Simulation summary

| Crystal | Space group | Case | Theory | Remark | Result | experiment |
|---|---|---|---|---|---|---|
| CaAc2Ge2 | P4/mbm | (310) surface | r²SCAN+rVV10 | - | surface energy 1.1 J/m2 | - |
| Ho3Pt7Ge4 | C2/m | - | r2SCAN meta-GGA | - | formation energy -1.0 eV/atom | - |
| InGeSe | R-3m | - | r²SCAN+rVV10 | - | Debye mean of the sound speeds 2.09 km/s; highest sound speed in any direction 4.08 km/s; lowest sound speed in any direction 1.51 km/s; acoustic impedance of a polycrystal 18.3 MRayl; least lattice thermal conductivity at 300 K by Cahill's model 0.43 W/(m K) | - |
| hexagonal Li2O2 | P63/mmc | - | HSE06 hybrid DFT | - | static dielectric constant 10 | - |
| Mg4Rh7P6 | Im-3m | - | r²SCAN+rVV10 | - | volume 14 Å³/atom | volume 14.18 Å³/atom (diffraction) |
| Pt2Si | I4/mmm | - | r2SCAN meta-GGA | - | volume 16 Å³/atom | volume 15.49 Å³/atom (diffraction) |
| perovskite HoGaO3 | - | - | HSE06 hybrid DFT | 4f levels left out | calculated band gap 5.8 eV | - |
| BaPt2SnBi | P21/m | - | the bands' velocities (r²SCAN, with PBEsol's spin-orbit correction) | - | plasma energy in r2SCAN, with any correction for spin-orbit coupling 2.91 eV | - |
| 1T-TiSe2 | - | - | r²SCAN+rVV10 | - | density 5.17 g/cm³; energy above competing phases -41 meV/atom; cohesive energy 4.74 eV/atom; states at Fermi level 0.18 per eV per atom | density 5.26 g/cm³ (hexagonal), cohesive energy 4.49 eV per atom (heats of formation) |
| Ti6MoCo5 | Immm | gap: HSE06, wavelength: 193, period: 100, width: 30, height: 150 | r²SCAN, with independent particles | - | film's refractive index n at 193 nm 0.89; film's extinction coefficient k at 193 nm 2.34 | - |
| MgZrO3 | R3c | - | Boltzmann equation in r²SCAN | - | share of the lattice thermal conductivity that is tunnelling between modes at 600 K by the Boltzmann equation in r2SCAN 12.34 %; ratio of the best direction's lattice thermal conductivity to the worst's at 600 K by the Boltzmann equation in r2SCAN 1.06; lattice thermal conductivity in its worst direction at 600 K by the Boltzmann equation in r2SCAN 4.94 W/(m K); mean width of the phonons, as a share of their frequency, at 600 K by the Boltzmann equation in r2SCAN 3.63 %; mean lattice thermal conductivity in r2SCAN at 600 K 5.04 W/(m K) | - |
| ordered Mg0.5Cd0.5Te | P-4m2 | - | r²SCAN+rVV10 with independent particles and HSE06's gap | - | spread of the onset of absorption between polarisations 0.05 eV; electronic permittivity by independent particles 6.04; limiting solar efficiency of a film 500 nm thick 13.9 %; absorption coefficient at 589 nm 0.00 per μm | - |
| MoBr2Cl3 | P-1 | - | r²SCAN+U+rVV10 | - | shear modulus 8 GPa; Young's modulus 20 GPa | - |
| Tl5Pb4 | I4/mmm | - | Eliashberg theory (on r²SCAN's linear response, with PBEsol's spin-orbit correction) | - | Sommerfeld coefficient γ in r2SCAN, with any correction for spin-orbit coupling 27.16 mJ/(mol K²); superconducting temperature by anisotropic Eliashberg theory in r2SCAN, with any correction for spin-orbit coupling 5.7 K; electron-phonon coupling λ 1.66; superconducting temperature by isotropic Eliashberg theory in r2SCAN, with any correction for spin-orbit coupling 5.6 K; spread of the superconducting gap over the Fermi surface in r2SCAN, with any correction for spin-orbit coupling 19 %; London penetration depth without defects in r2SCAN, with any correction for spin-orbit coupling 64 nm | - |
| ErAuAl4Ge2 | R-3m | - | r2SCAN meta-GGA | - | density 6.56 g/cm³; energy above competing phases -27 meV/atom; states at Fermi level 0.17 per eV per atom | - |
| ZnSc3N2 | P63/mmc | - | r2SCAN meta-GGA | - | net magnetic moment 0.0 μB/atom | - |
| Nb3Mo13(02-21) slab | R-3m | - | r2SCAN meta-GGA | - | surface energy 3.2 J/m2 | - |
| La5GaSn2 | I4/mcm | - | r²SCAN, from the optical spectrum | - | plasma energy of the free electrons 1.72 eV | - |
| Pr2Ni2Cd | P4/mbm | - | r2SCAN meta-GGA | - | spin polarisation of the current, negative for the minority spin 0.00 %; lowest plasma frequency of any direction 3.20 eV; highest plasma frequency of any direction 3.79 eV; resistivity times mean free path 17.9 10⁻¹⁶ Ω m²; resistivity times mean free path, along the best axis 13.6 10⁻¹⁶ Ω m²; resistivity times mean free path, along the worst axis 21.3 10⁻¹⁶ Ω m² | - |
| Ca2AlSi3 | Imm2 | - | r2SCAN meta-GGA | - | phonon-limited resistivity at 300 K along the best direction in r2SCAN, with any correction for spin-orbit coupling 24.68 μΩ cm | - |
| rock-salt LaO | Fm-3m | - | r2SCAN meta-GGA | - | formation energy -3.0 eV/atom | - |
| Cs2AgSbCl6 double perovskite(221) slab | - | - | r²SCAN+rVV10 | - | surface energy 0.3 J/m2 | - |
| wurtzite ZnO | P63mc | (21-30) surface | r2SCAN meta-GGA | - | surface energy 1.2 J/m2 | - |
| Hf2ON2 | P1 | - | r²SCANh | without LO-TO splitting | highest zone-center phonon frequency 808 cm-1 | - |
| MnPdSO6 | P-31c | - | r²SCAN+U | - | density 5.24 g/cm³; energy above competing phases 294 meV/atom | - |
| Y3InO6 | R-3 | - | r2SCAN meta-GGA | - | formation energy -3.4 eV/atom | - |
| Y2MnFeO6(10-1) slab | P21/c | - | r2SCAN meta-GGA | - | surface energy 1.3 J/m2 | - |
| MnSn(BO3)2(10-14) slab | R-3 | - | r2SCAN meta-GGA | - | ionization energy 5.6 eV | - |
| Nb3WTe2S6 | Imm2 | - | rev-vdW-DF2 | - | formation energy -0.9 eV/atom | - |
| Sc5S7 | C2/m | wavelength: 633, thickness: 10 | DFT (PBEsol) | - | least plasma energy over polarisations 1.04 eV; ratio of the second-greatest to the greatest of the three principal plasma energies 0.50; reflectance at 633 nm 26 %; plasmonic quality −ε1/ε2 at 633 nm 0.00; lightness L* 63; redness a* -3 | - |
| ordered Mg0.75Zn0.25O | I4/mmm | - | r2SCAN meta-GGA | - | static dielectric constant 12 | - |
| ZrNbAl6 | P4/mmm | - | r2SCAN meta-GGA | - | resistivity at 300 K of a square wire 8 nm wide in r2SCAN, with any correction for spin-orbit coupling 50.8 μΩ cm; Drude lifetime of the electrons at 300 K in r2SCAN, with any correction for spin-orbit coupling 31.4 fs; phonon-limited resistivity at 77 K by Ziman's formula in r2SCAN, with any correction for spin-orbit coupling 1.59 μΩ cm; plasma energy in r2SCAN, with any correction for spin-orbit coupling 2.96 eV; rise of the phonon-limited resistivity with temperature at 300 K 0.405 % per K; ratio of the highest to the lowest resistivity by direction in r2SCAN, with any correction for spin-orbit coupling 1.36 | - |